Formula  Symmetry  Case  Theory  Computed energy gap [eV]  measured
FeScSeSi  No. 12  (2+2) SL  HSE06  0.00  -
YAuCd  P4/mmm  -  WC  0.00  -
Hf₂SeZr  No. 63  -  HSE06  0.00  -
CHfNbSe  No. 187  -  PBEsol+DMFT  0.00  -
CuAu-type CuInSe₂  -  -  HSE06  0.73  CuInSe2 (phase not stated): band gap 1.04 eV (bulk)
AgGaSe₂  No. 115  -  HSE06  0.89  AgGaSe2 (I-42d): band gap 1.7 eV (optical absorption edge)
Ta6FeRu  C2/m  2 + 2 superlattice  HSE06  0.00  -
La2TeSO2  C2/m  4 + 4 superlattice  PBEsol  0.16  -
Y3Ru2Cd  P4/mmm  -  SCAN  0.00  -
AlCoFeMnSc₂  No. 11  (1+1) SL  r2SCAN  0.00  -
Au₂CuPdPt₂Ti₂  No. 115  (2+2) SL  r2SCAN  0.00  -
AgCoCuSn  No. 47  -  HISS  0.00  -